First-principles data

When IrGe (Pnma) is measured, the volume is 15.37 Å³/atom (diffraction). DFT-PBEsol predicts that IrGe (Pnma, No. 62) has a V/N of 15.4 Å³ per atom.

GFN1-xTB (tight binding) predicts that Sn₃GeSi₈ (Cm, No. 8) has a V/N of 24.4 Å³ per atom.

MACE-MPA-0 (machine-learned potential) predicts that ScKCs₂H₆ (Fm-3m, No. 225) has a V/N of 20.4 Å³ per atom.

Experimentally, MgF2 (P42/mnm) has a volume of 10.88 Å³/atom (diffraction). DFT-PBEsol predicts that rutile MgF2 (P42/mnm) has a V/N of 10.9 Å³ per atom.

DFT-PBEsol predicts that Ga3NSb2 (I-4m2) has a V/N of 21.7 Å³ per atom.

SevenNet-l3i5 (machine-learned potential) predicts that Cs6Cu2SO (P-3m1) has a V/N of 49.2 Å³ per atom.

MACE-MPA-0 (machine-learned potential) gives CrZrN₂ (P-6m2, No. 187) a V/N of 10.3 Å³ per atom.

Experimentally, NaF (Fm-3m) has a volume of 12.49 Å³/atom (341 K, diffraction). PET-MAD-S 1.6 (machine-learned potential) predicts that B1 NaF has a V/N of 12.1 Å³ per atom.

DFT-PBEsol predicts that ordered Sn₀.₇₅Ge₀.₂₅Te (R3m, No. 160) has a V/N of 30.2 Å³ per atom.

As measured, Mg2BaSb2 (P-3m1) has a volume of 31.92 Å³/atom (diffraction). DFT-PBEsol predicts that Mg₂BaSb₂ (P4/nmm, No. 129) has a V/N of 29.5 Å³ per atom.

In experiments on PtS2 (P-3m1), the volume is 18.26 Å³/atom (diffraction). PBE+D3(BJ) predicts that PtS2 (P-3m1) has a V/N of 17.3 Å³ per atom.

Experimentally, AlAs (F-43m) has a volume of 22.67 Å³/atom (diffraction). DFT-PBE predicts that zinc-blende AlAs has a V/N of 23.6 Å³ per atom.

As measured, BaCO3 (Pnma) has a volume of 15.23 Å³/atom (diffraction). DFT (LDA) gives BaCO₃ (Pnma, No. 62) a V/N of 14.5 Å³ per atom.

As measured, AgCa (Cmcm) has a volume of 27.22 Å³/atom (diffraction). PET-OMat-S (machine-learned potential) predicts that AgCa (Cmcm, No. 63) has a V/N of 27.4 Å³ per atom.

DFT-PBEsol gives AlCoFe₂ (P4/mmm, No. 123) a V/N of 11.3 Å³ per atom.

BLYP gives Li9Bi2Sb (Immm) a V/N of 19.1 Å³ per atom.

DFT-r2SCAN predicts that Mo₂WSi₆ (C222, No. 21) has a V/N of 13.3 Å³ per atom.

DFT-r2SCAN predicts that ordered Sn₀.₂₅Si₀.₂₅Ge₀.₅ (P-4m2, No. 115) has a V/N of 24.8 Å³ per atom.

PET-OMat-S+D3(BJ) (machine-learned potential) gives Al₂SrS₄ (Cccm, No. 66) a V/N of 22.9 Å³ per atom.

SevenNet-l3i5 (machine-learned potential) predicts that MnV₂ (P-3m1, No. 164) has a V/N of 12.6 Å³ per atom.

PW91 gives FeB-type YPt (Pnma) a V/N of 22.2 Å³ per atom.

optB88-vdW predicts that MgGeNP (P3m1, No. 156) has a V/N of 17.5 Å³ per atom.

DFT-PBEsol predicts that Ge₄Bi₃SbSe₁₀ (Pm, No. 6) has a V/N of 26.5 Å³ per atom.

When Ni3Nb (Pmmn) is measured, the volume is 12.44 Å³/atom (diffraction). MACE-MPA-0 (machine-learned potential) predicts that delta-Ni₃Nb has a V/N of 12.5 Å³ per atom.